First-principles data

We ran PET-MAD-S 1.6 (machine-learned potential) on orthorhombic HfNb2WN4 [No. 25] and found that its lowest optical phonon frequency at Γ (imaginary shown as negative) is 119.3 1/cm.
When Li2ScTaIr4 [R-3m] is calculated with MACE-MPA-0 (machine-learned potential), the V/N is 14.7 Å³ per atom.
We ran DFT (PBEsol) on Hf3GeO8 [C2/m] and found that its ρ is 8.799 g/cc, its average nearest-neighbor distance is 1.973 Å, its unit-cell parameter a is 9.362 Å, its b-axis length is 6.274 Å, its cell parameter along the c axis is 4.730 Å and its cell angle beta (conventional cell) is 90.21 deg.
We ran DFT (PBE) on AlIn3N4 [Pm-3m] and found that its B_0 is 176 GPa.
We ran MACE-MPA-0 (machine-learned potential) on orthorhombic Hf2ZrSiO8 [No. 38] and found that its V/N is 11.2 Å³ per atom.
We ran PBE+D2 on trigonal CdMnSSe [No. 156] (spins ferromagnetic) (remark: doubtful: it includes the strain energy of another functional's geometry) and found that its ΔH_f is -0.46 eV per atom.
We ran PW91 on Hf2ZrTiO8 [P-42m] (+1.2% biaxial strain in the (001) plane) (remark: doubtful) and found that its m_e* is 2.57 m_0.
We ran EAM (force field) on trigonal AgCu2Au [No. 156] (+1.2% biaxial strain in the (10-10) plane) and found that its V/N is 14.9 Å³ per atom.
We ran DFT (PBEsol) on BaSnHf2O6 [Pmm2] (+1.6% biaxial strain in the (001) plane) and found that its total energy per atom referenced to zero strain is 6.252 meV per atom and its mean biaxial stress (tension positive) is 4.648 GPa.
We ran r2SCAN+SOC on tetragonal Hf3ZrO8 [No. 121] and found that its V/N is 11.1 Å³ per atom.
When trigonal GeSi4C4Sn [No. 156] is calculated with GFN1-xTB (tight binding), the lowest optical phonon frequency at Γ (imaginary shown as negative) is 22.12 1/cm.
We ran DFT-LDA on orthorhombic W3MoSe6Te2 [No. 25] (remark: doubtful) and found that its hole effective mass (harmonic mean over directions) is 1.039 m_0.
We ran AM05 on zincblende indium phosphide [No. 216] and found that its calculated energy band gap is 0.70 eV. In the lab, InP (F-43m) shows a band gap of 1.34 eV (cubic, 293 K).
When trigonal Hf3Zr3Al6C10 [No. 156] (at 5 GPa) is calculated with DFT (PBEsol), the near-Fermi-level density of states (DOS, window half-width ≈ 0.4 eV) is 0.089 states/eV per atom.
When marcasite-type ruthenium diantimonide (+2% biaxial strain in the (001) plane, other dimensions held) is calculated with r2SCAN meta-GGA, the calculated energy band gap is 0.18 eV. In experiments on unstrained RuSb2 (Pnnm), the band gap is 0.3 eV (powder, 300 K, thermal activation of conductivity).
When WZrS4 [P-6m2] is calculated with PBE+D3(BJ), the unit-cell parameter a is 3.332 Å, the cell parameter along the c axis is 12.07 Å, the ρ is 5.771 g/cc, the average nearest-neighbor distance is 2.485 Å, the shortest center-to-vertex distance in the Zr coordination polyhedron is 2.523 Å and the longest Zr bond length in the first coordination shell is 2.523 Å.
When rhombohedral FeNiSi2O6 [No. 148] (+2% biaxial strain in the (0001) plane) is calculated with DFT (PBE), the net magnetic moment μ is 0.60 Bohr magnetons per atom.
We ran DFT (PBE) on tetragonal CrFeHgZn [No. 99] (at 6 GPa) (remark: not the ground state) and found that its net magnetic moment μ is 1.40 Bohr magnetons per atom.
We ran HSE06@PBE on orthorhombic Ca2HfSnO6 [No. 25] and found that its calculated energy band gap is 4.98 eV.
When tetragonal MnCoPt3Ni3 [No. 115] (-2.25% biaxial strain in the (001) plane, other dimensions held) is calculated with DFT-LDA, the near-Fermi-level density of states (DOS, window half-width ≈ 0.2 eV) is 1.392 states/eV per atom, the spin polarisation of the electronic states near the Fermi level is 40.67 %, the largest local magnetic moment (spin contribution) is 2.594 Bohr magnetons, the total energy per atom referenced to zero strain is 22.34 meV per atom and the mean biaxial stress (tension positive) is -14.10 GPa.
When Ti2IrNiSi2 [P21/m] (+1.5% uniaxial strain along [001]) is calculated with DFT-LDA (remark: doubtful: the average over energy may be far from the value at the Fermi level itself, and can even change the other way), the near-Fermi-level density of states (DOS, window half-width ≈ 0.4 eV) is 0.675 states/eV per atom.
When hexagonal TaWN2 [No. 187] is calculated with PET-OMat-S (machine-learned potential), the V/N is 10.7 Å³ per atom.
When tetragonal silver gallium oxide [No. 122] is calculated with DFT (PBE), the V/N is 14.1 Å³ per atom. Experiment gives AgGaO2 (Pna21) a volume of 13.59 Å³/atom (293 K, diffraction).
We ran PET-OMAD-S (machine-learned potential) on CoCuAl2 [Cmme] (-1.5% biaxial strain in the (001) plane) and found that its total energy per atom referenced to zero strain is 6.423 meV per atom and its mean biaxial stress (tension positive) is -5.739 GPa.
When trigonal silicon diselenide [No. 152] (+0.5% biaxial strain in the (0001) plane) is calculated with DFT (PBEsol), the lowest optical phonon frequency at Γ (imaginary shown as negative) is 30.36 1/cm.
When tetragonal VMn7C2 [No. 123] is calculated with MACE-MPA-0 (machine-learned potential), the V/N is 11.0 Å³ per atom.
We ran rev-vdW-DF2 on orthorhombic Al3PAsSb [No. 44] and found that its m_e* is 0.19 m_0.
We ran r2SCAN meta-GGA on lambda-Fe2W and found that its net magnetic moment μ is 1.63 Bohr magnetons per atom.
When cubic aluminum nitride [No. 216] (+1% biaxial strain in the (111) plane) is calculated with PW91 (remark: without LO-TO splitting), the highest phonon wavenumber at q = 0 (without LO–TO splitting) is 631 1/cm. As measured, AlN (F-43m) has a highest zone-centre phonon of 646 cm⁻¹ (film, infrared spectroscopic ellipsometry).
When a sheet of GeSSe is calculated with PBE+D3(BJ)-ATM+SOC, the calculated energy band gap is 0.00 eV.
We ran rigid-ion Morse (force field) on tetragonal BaSr2Ti3O9 [No. 123] (+1.6% biaxial strain in the (001) plane) and found that its total energy per atom referenced to zero strain is 4.519 meV per atom and its mean biaxial stress (tension positive) is 3.575 GPa.
We ran MS2 on a two-dimensional crystal of W2S3Se (remark: doubtful) and found that its ionization potential (IP) is 5.90 eV.